Calculations on Ta2VNi (P4/mmm) with DFT (LDA) yield an electronic density of states near the Fermi level (within about 0.2 eV) of 1.083 states/eV per atom and an average electron speed at the Fermi level of 3.158 10⁵ m/s.
With DFT-HSE06, we obtain for Mo₄N₂PSn (No. 187) an average volume per atom of 13.7 Å³ per atom.
With DFT-HSE06, we obtain for In4AlP4Sb (Imm2) (+0.75% uniaxial strain along [010]) a longest P–X distance (X = first-shell neighbor) of 2.575 Å and an average strain perpendicular to the loading direction of -0.207 %.
With DFT-PBEsol, we obtain for LuNaO₂ (No. 194) (under uniaxial strain of -2% in the [11̄00] direction) a static ε_r of 14.5.
Calculations on BaK₂O₈W₂ (No. 166) with HISS yield an average volume per atom of 17.6 Å³ per atom.
With DFT-PBEsol, we obtain for BaF₆Ir (No. 166) (-1.5% biaxial strain parallel to (112̄0)) (remark: without LO-TO splitting) a highest-frequency Γ mode without LO–TO splitting of 618 cm^-1.
Calculations on WTiZr2S8 (C2/m) with DFT-r2SCAN yield a crystallographic density D_x of 4.367 g/cm³, a mean nearest-neighbour distance of 2.454 Å, a cell length a of 12.04 Å, a lattice constant b of 7.383 Å, a unit-cell parameter c of 6.876 Å and a conventional unit cell angle β of 123.4 degrees.
With MS0, we obtain for N₄RuSr₄ (No. 15) (remark: doubtful: it includes the strain energy of another functional's geometry) an enthalpy of formation of -0.45 eV/atom.
With DFT-HSE06, we obtain for GaNiTi₂ (No. 123) (lattice parameters set to Sc₂NiGa values) a computed energy gap of 0.00 eV.
With SevenNet-l3i5 (machine-learned potential), we obtain for La₂Mg (No. 63) (+1% biaxial strain parallel to (001)) a strain energy per atom of 1.045 meV atom⁻¹ and a direction-averaged in-plane stress σ_ip (positive for tension) of 0.499 GPa.
With rSCAN, we obtain for I₂K₂LiORb (No. 107) an average volume per atom of 34.8 Å³ per atom.
With r2SCAN+rVV10, we obtain for Cu₂LaNi₃ (No. 191) an electronic density of states near the Fermi level (within about 0.2 eV) of 0.546 states/eV per atom.
With DFT (LDA), we obtain for BaPd₂ (No. 191) an electronic density of states near the Fermi level (within about 0.2 eV) of 0.218 states/eV per atom, an average electron speed at the Fermi level of 4.218 10⁵ m/s, a G_H of 26.46 GPa, a Young's modulus E in the Hill approximation of 71.08 GPa, a second-order elastic constant C11 of 144.6 GPa and a second-order elastic constant C12 of 93.01 GPa.
With r2SCAN+D3(BJ)-ATM, we obtain for thortveitite-type O₇Sc₂Si₂ (+3% biaxial strain parallel to (100)) a static ε_r of 10.2.
Calculations on HfNb₃Sn₂ (No. 38) with PET-OMat-S (machine-learned potential) yield a minimum optical phonon frequency ω_min at the Γ point (imaginary modes negative) of 75.24 cm^-1.
With DFT-r2SCAN, we obtain for N₃OZr₄ (No. 65) an electronic density of states near the Fermi level (within about 0.2 eV) of 0.350 states/eV per atom.
With r2SCAN0, we obtain for AgNa₂O₂Rb (No. 58) a computed minimum direct band gap of 4.160 eV.
With DFT-HSE06, we obtain for AlGaNP (No. 160) an average volume per atom of 15.5 Å³ per atom.
With r2SCAN+rVV10, we obtain for CCaMnO₆Si (No. 146) an average volume per atom of 11.8 Å³ per atom.
Calculations on CCaO₃ (No. 44) with MACE-MPA-0 (machine-learned potential) yield an average volume per atom of 12.4 Å³ per atom. In experiments on CCaO3 (R-3c), the volume is 12.26 Å³/atom (diffraction).
With DFT (LDA), we obtain for ordered Sc₀.₂In₀.₄Ga₀.₄N (No. 160) a direction-averaged hole mass m_h (harmonic mean) of 0.382 mₑ.
Calculations on HfCo2Ga (Fm-3m) (-3% uniaxial strain along [111]) with MACE-MPA-0 (machine-learned potential) (remark: without LO-TO splitting) yield a highest-frequency Γ mode without LO–TO splitting of 236 cm^-1.
Calculations on ordered Ta₀.₂₅Nb₀.₇₅Mo (No. 47) (under uniaxial strain of +1.6% in the [010] direction) with r2SCAN+SOC yield an electronic density of states near the Fermi level (within about 0.2 eV) of 0.595 states/eV per atom, a strain energy per atom of 2.407 meV atom⁻¹ and an applied uniaxial stress (σ > 0 for tension) of 2.788 GPa.
Calculations on Cs₂HgPbSe₄ (No. 82) with DFT-HSE06 yield a computed minimum direct band gap of 1.160 eV.